TiYB4 in Pmma, orthorhombic, 2 + 2 superlattice by r2SCAN -> ΔE_f -0.76 eV per atom
Ta3MoRu4Au4 in Imm2 by r2SCAN -> ΔE_f -0.09 eV per atom
W5Nb2 in R-3m, rhombohedral, +1% biaxial strain in the (0001) plane by PET-MAD-S 1.6 (machine-learned potential) -> lowest zone-center optical phonon frequency (negative if imaginary) 116.3 cm⁻¹
SnY2CaO6 in R3, rhombohedral, +1.5% biaxial strain in the (10-10) plane by r2SCAN -> computed E_gap 4.15 eV
GaIn4P4Sb in Imm2, orthorhombic by HSE06 -> computed minimum vertical band gap 0.752 eV
Au2LaRbBr6 in R3, rhombohedral by r2SCAN -> ΔE_f -1.32 eV per atom
CrTaSiC3 in P3m1, trigonal by HISS -> N(E) within ~0.2 eV of E_F 0.136 states/eV per atom, spin polarization near E_F 32.25 %, maximum local spin moment 2.563 Bohr magnetons
Au4RbCs5I2 in C2/m, monoclinic by HSE06 -> theoretical density 4.637 g/cm^3, mean nearest-neighbour (NN) spacing 3.707 Å, length of lattice vector a 9.218 Å, lattice parameter b 16.01 Å, lattice parameter c 9.217 Å, cell angle beta (conventional cell) 109.4 deg
WHfN2 in P-6m2, hexagonal by vdW-DF3-opt1 -> N(E) within ~0.2 eV of E_F 0.401 states/eV per atom, average v_F 6.041 10⁵ m/s
SnBaSb2O8 in P-3m1, trigonal by HSE06 -> computed minimum vertical band gap 3.216 eV
Fe2Sr2OS2H2 in I4/mmm, tetragonal by HSE06 -> incompressibility 66 GPa
AlZnMoTi in Pmmm, orthorhombic by PBEsol -> incompressibility 157 GPa
In3AlZn2Zr6 in I4mm, tetragonal, on the lattice of Ti6Zn2AlIn3 by r2SCAN -> mean nearest-neighbour (NN) spacing 2.829 Å, mean distance between the zirconium site and the 12 closest atoms 2.899 Å
HfCd2O4 in C2/m, monoclinic, +2.25% biaxial strain in the (001) plane by LDA -> ΔE vs. the undeformed cell 5.430 meV atom⁻¹, mean biaxial stress (tension positive) 3.144 GPa
Sn3PO4F3 in R3, rhombohedral by HSE06 -> computed minimum vertical band gap 4.920 eV [experimental value: band gap 4.31 eV (powder, 295 K, diffuse reflectance)]
Pt3TaSc2 in Immm, orthorhombic by HSE06 -> atomic volume 18.2 Å³ per atom